tetragonal SrTiO3 [I4/mcm] by PBEsol → average volume per atom 11.8 Å3/atom [expt.: volume 11.84 Å³/atom (diffraction)]
CdZn2Se3 [P31m] by PBEsol → average volume per atom 24.2 Å3/atom
Sr3CaFePtO8 [Amm2] by CHGNet 0.3.0 (machine-learned potential) → average volume per atom 13.9 Å3/atom
SnCaBa [Pnma, #62] by PBEsol → average volume per atom 36.6 Å3/atom
Zr3MoHf2Ta2C4N4 [C2/m] by PBEsol → average volume per atom 11.4 Å3/atom
GaCuIrZr [F-43m, #216] by PBEsol → average volume per atom 15.3 Å3/atom
CaGeO3 [I4/mcm, #140] by HSE06 → average volume per atom 10.3 Å3/atom [expt.: CaGeO3 (Pnma): volume 10.32 Å³/atom (diffraction)]
NiVTa4 [Amm2, #38] by PET-OMat-S (machine-learned potential) → average volume per atom 16.2 Å3/atom
ZnKP [P6_3/mmc, #194] by PBEsol → average volume per atom 23.6 Å3/atom [expt.: volume 24.48 Å³/atom (diffraction)]
ZrHfSc6Mg4 [I4/mmm, #139] by r²SCAN → average volume per atom 23.5 Å3/atom
Ba2Sr2Se3Te [I4/mmm] by r²SCAN → average volume per atom 35.9 Å3/atom
HfY2As3 [C2/m, #12] by PBEsol → average volume per atom 22.0 Å3/atom
Ni2HfMg [P4/mmm, #123] by PET-OMat-S (machine-learned potential) → average volume per atom 15.0 Å3/atom
vacancy-ordered double perovskite SnRb2Cl6 [Fm-3m, #225] by r²SCAN → average volume per atom 29.3 Å3/atom [expt.: volume 28.94 Å³/atom (diffraction)]
Hf4CN2 [P1, #1] by r²SCAN → average volume per atom 13.5 Å3/atom
Pt2LaGe [Pnma, #62] by PBEsol → average volume per atom 19.4 Å3/atom